Computed values

Compound & Space group & Theory & Calculated smallest valence-to-conduction band gap at the same k-point [eV] & observed \\
\hline
GeSiN2O & P21 & PBEsol & 3.817 & - \\
quartz (silicon dioxide) & P3_221 & r²SCAN & 6.514 & SiO2 (P42/mnm): optical gap = 8.75 eV (single crystal, 290 K, optical absorption threshold) \\